## tetragonal TiGeAs [P4/nmm, No. 129]
DFT-LDA results
density of electronic states g(E) within roughly 0.2 eV on either side of the Fermi level: 0.399 states/eV per atom

## monoclinic PbSiGe2 [C2/m, No. 12]
r2SCAN meta-GGA results
softest optical mode frequency at q = 0 (negative if unstable): 33.90 cm⁻¹

## trigonal GaAl5N4P2 [P3m1, No. 156]
r2SCAN meta-GGA results
average volume per atom: 13 Å^3/atom

## monoclinic Sc4InAlN6 [C2/m, No. 12]
r²SCAN+D3(BJ)+SOC results
E_form: -1.7 eV/atom

## Cs4AuCuAs2 [C2/m]
DFT (PBEsol) results
E_form: -0.4 eV/atom

## Y4N2S2Se [C2/m]
r2SCAN meta-GGA results
E_form: -2.2 eV/atom

## trigonal Re4S3Se5 [P3m1, No. 156]
r²SCAN+D3(BJ) results
remark: doubtful: a missing or small moment may come from starting with too little spin, or none
density of electronic states g(E) within roughly 0.4 eV on either side of the Fermi level: 0.876 states/eV per atom

## orthorhombic TiTaCSi [Pmm2, No. 25]
r2SCAN meta-GGA results
density of electronic states g(E) within roughly 0.2 eV on either side of the Fermi level: 0.484 states/eV per atom

## monoclinic TaPt5 [C2/m, No. 12], under biaxial strain of +1.5% in the (001) plane
DFT (PBEsol) results
average volume per atom: 15 Å^3/atom

## Ti2TaMoNb2C6 [C2]
HSE06 hybrid DFT results
E_form: -0.7 eV/atom

## monoclinic Al4N3Sb [Pm, No. 6]
DFT (PBEsol) results
average volume per atom: 15 Å^3/atom

## low cristobalite (silica)
HSE06 hybrid DFT results
calculated direct gap E_g,dir: 7.337 eV
experimental value: SiO2 (P42/mnm): optical gap = 8.75 eV (single crystal, 290 K, optical absorption threshold)

## tetragonal In2GaAlP4 [P-4m2, No. 115]
PET-OMAD-S (machine-learned potential) results
G_VRH: 34.03 GPa
Young's modulus (Voigt–Reuss–Hill average): 88.22 GPa
C11: 126.2 GPa
C12: 33.13 GPa
C13: 56.73 GPa
C33: 103.5 GPa

## rhombohedral CdSrICl3 [R3m, No. 160]
HSE06 hybrid DFT results
calculated E_g: 2.8 eV

## tetragonal K2AlH5 [P4/mmm, No. 123]
DFT (PBEsol) results
static dielectric constant ε_0: 7

## rhombohedral BeZn4S4Se [R3m, No. 160]
PET-OMAD-S+D3(BJ) (machine-learned potential) results
remark: without LO-TO splitting
ω_max(Γ): 597 cm⁻¹